DFT results

| Compound | Symmetry | System | expt. | Functional | Remark | Result |
|---|---|---|---|---|---|---|
| ZnGeO3 | Pnma | B substituting for Ge, 12.5% B | - | HSE06 hybrid DFT | - | lattice constant a 4.995 Å; lattice constant b 7.324 Å; lattice constant c 5.098 Å; mean distance from the doped site to its 6 nearest neighbours 1.885 Å; change in volume per atom 0.823 % |
| tetragonal Y2AgSn | No. 123 | - | - | DFT (PBEsol) | - | density of states within about 0.4 eV of the Fermi level 0.797 states/eV per atom |
| WZ gallium arsenide | - | - | GaAs (sphalerite, F-43m): band gap = 1.43 eV (at Γ) | r2SCAN50 | - | computed widest gap near the Fermi level 3.604 eV; computed gap between filled and empty levels 3.604 eV |
| rhombohedral Ga7Te10 | No. 155 | - | formation enthalpy = -958 kJ/mol (relying on a tabulated enthalpy of Ga₂Te₃, at 298 K, by the electromotive force method) | r2SCAN+D3(BJ) | doubtful: it includes the strain energy of another functional's geometry | formation energy -0.40 eV per atom |
| orthorhombic Ca4Cu3Al | No. 25 | Ag-on-Cu substitution (site 1 of 3), 1 of 12 replaced | - | r2SCAN+SOC | doubtful: it includes the strain energy of another functional's geometry | substitution energy -0.37 eV |
| cubic indium germanate (In2Ge2O7) | No. 227 | P-on-In substitution, 1 of 8 replaced | - | HSE06 hybrid DFT | doubtful: it includes the strain energy of another functional's geometry | substitution energy 2.08 eV |
| tetragonal TaIr8 | No. 139 | (110) surface, 11.6 Å thin film | - | BLYP | doubtful: it includes the strain energy of another functional's geometry | surface energy 2.23 J/m² |
| tetragonal TaNbAu | No. 129 | - | - | r2SCAN meta-GGA | - | lattice constant a 3.362 Å; lattice constant c 9.401 Å; density 14.71 g/cm³; mean distance to the nearest neighbour 2.827 Å; mean distance from Nb to its 14 nearest neighbours 3.050 Å; mean distance from Ta to its 14 nearest neighbours 3.033 Å |
| orthorhombic Ti5Co6Cu | No. 71 | - | - | HSE06 hybrid DFT | doubtful: it includes the strain energy of another functional's geometry | formation energy -0.08 eV per atom |
| monoclinic Ac2MnNiO6 | No. 12 | neutral Ni-site vacancy, 40-atom supercell | - | r2SCAN+rVV10 | doubtful | computed widest gap near the Fermi level 0.484 eV |
| YVO4 | Cmcm | - | YVO4 (I41/amd): band gap = 3.7 eV (phosphor host, Eu activated) | HSEsol | - | computed widest gap near the Fermi level 4.989 eV; computed gap between filled and empty levels 4.989 eV |
| monoclinic Ag2HgSiS3Se | No. 8 | (010) surface, 11.8 Å thin film | - | WC | - | electron affinity 4.67 eV |
| TaMoReS6 | Cm | - | - | BEEF-vdW | - | formation energy -0.89 eV per atom |
| monoclinic MnZn6Ga6 | No. 12 | - | - | r2SCAN meta-GGA | doubtful: the cell and its end members may not have kept one structure | energy of mixing from MnGa12 and MnZn12 in the Im-3 structure -12.19 meV/atom |
| Ge3Si | C2 | Al substituting for Si (next to 3 Ge and 1 Si), 1 in 6 | - | r2SCAN meta-GGA | - | substitution energy 0.50 eV |
| BaAuNiSn2 | P4/nmm | (100) surface, 9.4 Å film | - | DFT (PBEsol) | doubtful | density of states within about 0.2 eV of the Fermi level 0.718 states/eV per atom |
| monoclinic barium disilicide (BaSi2) | No. 12 | (010) surface, 10.4 Å thin film | bulk BaSi2 (phase not stated): band gap = 1.3 eV (indirect, approximate) | DFT (PBEsol) | - | computed band gap 0.00 eV |
| tetragonal BaSrMg2Bi4 | No. 107 | (100) surface, 4.6 Å thin film | - | HSE06 hybrid DFT | - | electron affinity 3.51 eV |
| Sc6ZnGeN8 | P-42m | C substituting for N (next to 1 Ge and 3 Sc), 1 in 16 | - | SOGGA | doubtful | computed widest gap near the Fermi level 1.155 eV |
| orthorhombic Fe5NiAl6 | No. 65 | - | - | DFT (PBEsol) | without LO-TO splitting | highest zone-center phonon frequency 394 cm⁻¹ |
| Lu4Co2Sn5 | C2/m | - | - | DFT (PBEsol) | - | density of states within about 0.4 eV of the Fermi level 0.601 states/eV per atom |
| triclinic La2Y3PdPt | No. 2 | - | - | vdW-DF-cx | doubtful: it includes the strain energy of another functional's geometry | formation energy -0.62 eV per atom |
| InSbTe3 | Pnma | sheet, 1 layer | - | rVV10 | - | mean electron effective mass 0.91 electron masses |
| tetragonal V3S2 | No. 139 | 2D sheet, number of layers: 2 | - | HSE06+D3(BJ) | - | density of states within about 0.2 eV of the Fermi level 0.519 states/eV per atom |